First-principles data

## GeTa4C4Sn (No. 44)
PBEsol results
density: 10.02 g/cm3
mean distance to the closest neighbouring atom: 2.120 Å
lattice parameter along the a axis: 3.349 Å
cell parameter along the b axis: 3.406 Å
cell length c: 27.99 Å
average distance from the Ta site to the atoms in its nearest-neighbour shell: 2.059 Å

## Hf2CN (No. 12)
r2SCAN results
density: 13.29 g/cm3
mean distance to the closest neighbouring atom: 2.271 Å
lattice parameter along the a axis: 10.73 Å
cell parameter along the b axis: 3.236 Å
cell length c: 5.602 Å
β (conventional cell): 100.0 degrees

## AlB2P3 (No. 63), external pressure of 4 GPa
rev-vdW-DF2 results
density: 2.922 g/cm3
mean distance to the closest neighbouring atom: 1.996 Å
minimum first-shell distance around Al: 2.462 Å
maximum distance from Al to its first-shell neighbors: 2.496 Å
volumetric change: -23.78 %

## Nb2MoN3 (No. 187)
PBEsol results
density: 8.617 g/cm3
mean distance to the closest neighbouring atom: 2.192 Å
lattice parameter along the a axis: 2.912 Å
cell length c: 8.497 Å
Nb-site bond length averaged over the 6 nearest neighbours: 2.209 Å

## HfCrN2 (No. 25)
PBEsol results
density: 11.00 g/cm3
mean distance to the closest neighbouring atom: 2.107 Å
lattice parameter along the a axis: 2.755 Å
cell parameter along the b axis: 2.878 Å
cell length c: 4.921 Å
Hf-site bond length averaged over the 6 nearest neighbours: 2.198 Å

## Pd3Nb2Te8 (Pbam)
PBE results
density: 6.750 g/cm3
mean distance to the closest neighbouring atom: 2.669 Å
lattice parameter along the a axis: 11.80 Å
cell parameter along the b axis: 16.54 Å
cell length c: 3.847 Å
average distance from the Te site to the atoms in its nearest-neighbour shell: 2.740 Å

## NbSiC2 (No. 156)
r2SCAN results
density: 4.901 g/cm3
mean distance to the closest neighbouring atom: 1.957 Å
lattice parameter along the a axis: 3.231 Å
cell length c: 21.74 Å
Nb-site bond length averaged over the 4 nearest neighbours: 2.069 Å

## Nb2WMoO8 (No. 35)
PBE results
density: 7.054 g/cm3
mean distance to the closest neighbouring atom: 2.007 Å
lattice parameter along the a axis: 6.981 Å
cell parameter along the b axis: 7.000 Å
cell length c: 5.719 Å
Mo-site bond length averaged over the 6 nearest neighbours: 2.031 Å

## PtPdFe2 (No. 47)
PBE results
density: 12.32 g/cm3
mean distance to the closest neighbouring atom: 2.687 Å
lattice parameter along the a axis: 2.720 Å
cell parameter along the b axis: 3.760 Å
cell length c: 5.446 Å
Fe-site bond length averaged over the 12 nearest neighbours: 2.701 Å

## CaAu2O4 (No. 88)
r2SCAN results
density: 9.046 g/cm3
mean distance to the closest neighbouring atom: 2.077 Å
lattice parameter along the a axis: 6.021 Å
cell length c: 10.09 Å
Ca-site bond length averaged over the 8 nearest neighbours: 2.505 Å
expt.: a = 5.987, c = 10.043 Å (single crystal, single-crystal structure refinement)

## half-Heusler VNiAs
PBEsol results
density: 7.205 g/cm3
mean distance to the closest neighbouring atom: 2.399 Å
lattice parameter along the a axis: 5.541 Å
As-site bond length averaged over the 4 nearest neighbours: 2.399 Å

## ordered Mg0.5Zn0.5O (No. 216)
PBEsol results
density: 4.274 g/cm3
mean distance to the closest neighbouring atom: 1.968 Å
lattice parameter along the a axis: 9.112 Å